DFT results

crystal; space group; system; method; volume per atom [Å³/atom]; expt.
ordered Ta₀.₅Nb₀.₅C; P3̄m1, trigonal; -; PBEsol; 12; -
zinc-blende boron nitride; -; at 6 GPa; PBE; 6; BN (F-43m) at ambient pressure: volume = 5.91 Å³/atom (diffraction)
gamma-titanium aluminide; P4/mmm, tetragonal; -1.5% biaxial strain in the (001) plane; r2SCAN; 16; -
zinc-blende indium phosphide; -; -; LDA; 25; volume = 25.03 Å³/atom (diffraction)